With AM05, we obtain for bcc silver a mean atomic volume of 16.8 Å^3/atom. Experimentally, Ag (Fm-3m) has a volume of 17.06 Å³/atom (diffraction).
With PBEsol, we obtain for Ba3ZrTi2O9 [Pmm2, no. 25] (uniaxially strained by -2% along [001]) a mean atomic volume of 13.3 Å^3/atom.
Calculations on Mn2AuZn [P4/mmm] (-2.25% uniaxial strain along [001]) with PBE yield a magnetic moment per atom of 0.00 μ_B/atom.
Calculations on Ca4GeN4 [P2_1/c, no. 14] (biaxially strained by +3% in the (010) plane) with PET-OMat-S (machine-learned potential) yield a mean atomic volume of 16.5 Å^3/atom.